| formula | symmetry | case | experiment | theory | remark | result |
|---|---|---|---|---|---|---|
| TiRuNiAl | P4mm | - | - | LAK | doubtful | Fermi velocity averaged over the Fermi surface 4.304 10⁵ m/s |
| ZrCoP$_2$ | #129 | uniaxial strain ε = +2% along [001] | - | DFT (LDA) | - | electronic density of states near the Fermi level (within about 0.2 eV) 0.615 states/eV per atom |
| AlInN$_2$ | #156 | - | - | SevenNet-l3i5 (machine-learned potential) | - | incompressibility 148 GPa |
| CdK$_4$P$_2$ | #166 | uniaxial strain ε = +1% along [0001] | - | DFT (LDA) | - | volume 33.4 A^3/atom |
| rocksalt InN | #225 | - | InN (P63mc): volume 15.39 Å³/atom (diffraction) | GFN1-xTB (tight binding) | - | volume 14.3 A^3/atom |
| Sn2Pt3Se10 | P-3m1 | - | - | r2SCAN+rVV10 | - | electronic density of states near the Fermi level (within about 0.4 eV) 0.152 states/eV per atom |
| MgO | #225 | - | band gap 7.8 eV (rock-salt, approximate) | DFT-PBE | - | calculated VBM–CBM gap 4.75 eV |
| baddeleyite-type TiO2 | P21/c | - | - | DFT-PBEsol | - | E − E(P42/nmc) -91.70 meV per atom |
| ZnMgTe$_2$ | #156 | +1% equibiaxial strain in (0001) | - | PBE+D3(BJ) | - | calculated direct band gap 1.330 eV |
| bcc Au | - | - | - | DFT-PBEsol | - | Fermi velocity averaged over the Fermi surface 14.05 10⁵ m/s; single-crystal elastic constant C11 162.8 GPa; single-crystal elastic constant C12 173.3 GPa; single-crystal elastic constant C44 71.53 GPa |
| SnGeO$_2$ | #36 | - | - | GLLB-SC | - | average electron effective mass 0.45 m0 |
| Hf5Si4N | R-3m | - | - | DFT-r2SCAN | - | volume 17.3 A^3/atom |
| Bi$_3$Sr$_2$Rb$_5$ | #139 | - | - | PET-OMat-S (machine-learned potential) | - | enthalpy of formation -0.50 eV per atom |
| VSnS4 | P2/m | +0.8% uniaxial strain along [001] | - | DFT (LDA) | - | volume 18.7 A^3/atom |
| YInTeSe | #46 | - | - | SevenNet-l3i5 (machine-learned potential) | - | volume 30.3 A^3/atom |
| In$_4$Te$_2$SeS | #156 | - | - | PET-OMAD-S+D3(BJ) (machine-learned potential) | without LO-TO splitting | top zone-centre optical mode 246 cm^-1 |